DFT results

formula	space group	system	functional	calculated band gap E_g [eV]	experiment
ZnCd2O3	No. 36	-	CAM-B3LYP	4.3	-
Cs2AlF5	P4/mmm	-	DFT-HSE06	7.7	-
NiPtPd8Bi2	No. 12	-	DFT-HSE06	0.0	-
hexagonal La2O3	-	-	DFT-PBEsol	3.8	band gap 6.0 eV (approximate)
YIn3GaN5	No. 160	constrained to the ScIn3GaN5 lattice	SOGGA	0.4	-
LiO	No. 136	P = 20 GPa	DD-RSH-CAM	8.9	LiO (P63/mmc) at ambient pressure: optical gap 3.0 eV (powder, 295 K, UV/Vis diffuse reflectance)
MgCdSe2	No. 8	-	HISS	2.9	-
scheelite-type LuVO4	-	strained +1.5% in shear between [100] and [001]	DFT-HSE06	4.2	LuVO4 (I41/amd): optical gap 3.76 eV (at an unstated temperature, by optical absorption, on a single crystal)
Ga3AlN4	No. 121	-4.5% uniaxial deformation along [001], cell otherwise fixed	DFT-HSE06	3.9	Al0.25Ga0.75N (alloy, amorphous): optical gap 4.1 eV (film, from transmission cutoff near 300 nm, UV-visible transmission)
GaAlBiSb	No. 9	-	TPSSh	0.4	-
hcp Ar	-	P = 2 GPa	PBEsol+D3(BJ)	8.9	Ar (solid) at ambient pressure: band gap 14.2 eV (ionization to conduction band bottom)
Sc3In3GaN7	R3m	+1% biaxial strain in the (0001) plane	DFT-HSE06	1.8	-
HgBe3S2Se2	No. 25	ε_biax = +1.6% in the (001) plane, all other strains zero	evGW0@r2SCAN	2.7	-
Cd6Zn2Se5Te3	No. 156	-	SCAN	0.3	-
TiIrAl	No. 189	-	DFT-r2SCAN	0.0	-
Sc3Sb2S	No. 71	-	DFT-HSE06	0.0	-